crystal, symmetry, system, method, remark, result, observed
rhombohedral Zn2AsBr, R3m, -, PET-OMat-S (machine-learned potential), doubtful: it relaxed to a cell whose proportions differ from the given one's by over 8%, bulk modulus B 24 GPa, -
4H-carborundum, P63mc, -, DFT-r2SCAN, -, orientationally averaged effective hole mass (harmonic average) 0.599 m₀, "hole mass = 1 m_e (4H, density-of-states)"
trigonal Ga3AlN4 (gallium aluminum nitride), P3m1, -0.8% uniaxial strain along [0001], DFT-PBEsol, -, electron effective mass m* 0.21 m₀, -
orthorhombic ZrSiO4 (zirconium orthosilicate), Cmmm, -, DFT (LDA), -, heat of formation -3.29 eV atom⁻¹, "ZrSiO4 (phase not stated): formation enthalpy = -2036 kJ/mol, or -3.517 eV/atom (298 K)"
CdHg3STe3, Pmm2, +0.75% uniaxial strain along [100], DFT-PBE, without LO-TO splitting, maximum zone-center phonon frequency (no LO-TO splitting) 214 cm^-1, -
monoclinic TiPtS4 (titanium platinum sulfide), P2/m, -, DFT-r2SCAN, -, orientationally averaged effective hole mass (harmonic average) 0.477 m₀, -
hexagonal InTe (indium(II) telluride), P-6m2, at 1.5 GPa, PBE+D3(BJ), -, volume per atom 33.4 Å3/atom, InTe (Fm-3m) at ambient pressure: volume = 29.22 Å³/atom (diffraction)
SiO2, P6222, +0.75% uniaxial strain along [1-100], DFT-r2SCAN, doubtful, orientationally averaged effective hole mass (harmonic average) 2.432 m₀, -
VMoO5, I4mm, at 5 GPa, DFT-PBEsol, -, volume per atom 15.7 Å3/atom, VMoO5 (P4/n) at ambient pressure: volume = 13.30 Å³/atom (diffraction)
SnSe, -, sheet, PET-MAD-S 1.6 (machine-learned potential), -, frequency of the lowest Γ-point optical mode (negative values denote imaginary frequencies) 159.1 cm^-1, -
orthorhombic Ru-Ir-Cu-Al compound RuIrCu6Al8, Cmmm, +1% uniaxial strain along [100], MACE-MPA-0 (machine-learned potential), -, volume per atom 13.3 Å3/atom, -
zinc-blende indium(III) antimonide, -, -, PET-OMAD-S (machine-learned potential), -, volume per atom 34.6 Å3/atom, volume = 33.98 Å³/atom (diffraction)
RuFe, Cm, -, MACE-MPA-0 (machine-learned potential), -, modulus of rigidity (Hill average) 95.72 GPa; VRH-averaged elastic modulus E 244.2 GPa; Poisson's ratio (Hill) 0.276; v_L (polycrystal) 5.493 km/s; S-wave velocity of the polycrystalline material 3.057 km/s; Debye temperature Θ_D from the average sound velocity 434.2 K, -
cubic Li-Sn compound Li2Sn, Fm-3m, -, LDA (VWN), -, DOS near E_F (about ±0.2 eV) 0.665 states/eV per atom; Fermi velocity averaged over the Fermi surface 6.365 10⁵ m/s, -
hexagonal WMo3S8 (tungsten molybdenum sulfide), P-6m2, -0.75% uniaxial strain along [11-20], PBE+D3(BJ), -, orientationally averaged effective hole mass (harmonic average) 0.733 m₀; total energy per atom referenced to zero strain 0.769 meV/atom; tension-positive uniaxial stress -1.725 GPa, -
2H-tungsten(IV) selenide, -, "+1.6% uniaxial strain along [1-100], other dimensions held", PBE+D3(BJ), -, mean distance to the closest neighbouring atom 2.536 angstrom; shortest center-to-vertex distance in the W coordination polyhedron 2.536 angstrom; maximum first-shell bond length around tungsten 2.546 angstrom, -
Ge3Hf3N8, R3, -, DFT-PBE, -, volume per atom 13.7 Å3/atom, -
Li2InFeO4, I-4m2, +3.6% shear strain between [100] and [001], DFT (LDA), -, DOS near E_F (about ±0.2 eV) 0.559 states/eV per atom; spin polarization P close to the Fermi level -74.73 %; maximum spin magnetic moment on a single atom 2.391 μB; total energy per atom referenced to zero strain 2.729 meV/atom; shearing stress 2.611 GPa, -
Sc2VS4Cl2, I4/mmm, -, DFT-PBE, -, maximum spin magnetic moment on a single atom 1.126 μB, -
cubic Ti-Co compound Ti3Co5, Im-3m, -, DFT-r2SCAN, -, DOS near E_F (about ±0.2 eV) 0.606 states/eV per atom; spin polarization P close to the Fermi level 62.69 %; maximum spin magnetic moment on a single atom 1.782 μB, -
cubic CaF2 (calcium difluoride), Fm-3m, +2% biaxial strain in the (001) plane, SevenNet-0+D3(BJ) (machine-learned potential), -, total energy per atom referenced to zero strain 5.375 meV/atom; ⟨σ_∥⟩ (tension positive) 3.144 GPa, -
trigonal MgGeN2 (magnesium germanium nitride), P3m1, -, DFT-r2SCAN, -, volume per atom 11.9 Å3/atom, -
orthorhombic LiAlHf2O6 (lithium aluminum hafnium oxide), Pmm2, on the lattice of LiAlTi2O6, DFT-r2SCAN, -, mean distance to the closest neighbouring atom 1.868 angstrom; Hf-site bond length averaged over the 4 nearest neighbours 1.938 angstrom, -
cubic lead titanium oxide, Pm-3m, -, PET-MAD-S 1.6 (machine-learned potential), -, v_L (polycrystal) 6.071 km/s; S-wave velocity of the polycrystalline material 3.416 km/s; Debye temperature Θ_D from the average sound velocity 491.8 K, "PbTiO3 (P4mm): Debye temperature = 337 K (polycrystal, calorimetric, specific heat)"